DFT results

| Formula | Symmetry | System | Method | Remark | Result | measured |
|---|---|---|---|---|---|---|
| PbSiBi2 | P3m1 | - | PBEsol | - | mean Fermi velocity 6.932 10⁵ m/s | - |
| AlGaNi6 | P4/mmm, No. 123 | at 1.5 GPa | PBEsol | - | change in volume -0.710 % | - |
| Ti4N4SO | Cm, No. 8 | - | PBEsol | - | shortest distance from Ti to its first shell of neighbours 1.815 Å; longest distance from Ti to its first shell of neighbours 1.916 Å | - |
| ZnHg2Te3 | C2, No. 5 | under biaxial strain of +2% in the (001) plane, other dimensions fixed | PBE0@PBE | - | theoretical band gap 1.9 eV | - |
| Ga3InS4 | P3m1, No. 156 | - | SevenNet-0+D3(BJ) (machine-learned potential) | - | elastic constant C44 6.49 GPa; Poisson's ratio (Hill average) 0.301 | - |
| ZB GaAs | - | biaxially strained by -1% in the (110) plane | PBE+D3 | without LO-TO splitting | highest zone-center phonon frequency 271 cm-1 | unstrained GaAs (F-43m): highest zone-centre phonon 267.5 cm⁻¹ (zone-centre TO phonon) |
| PtNiSi2 | Pmc21 | at 15 GPa | PBEsol | - | density of states within about 0.2 eV of the Fermi level 0.208 states/eV per atom | - |
| Nb2W2S7Se | Pm, No. 6 | - | PBE | - | theoretical band gap 0.0 eV | - |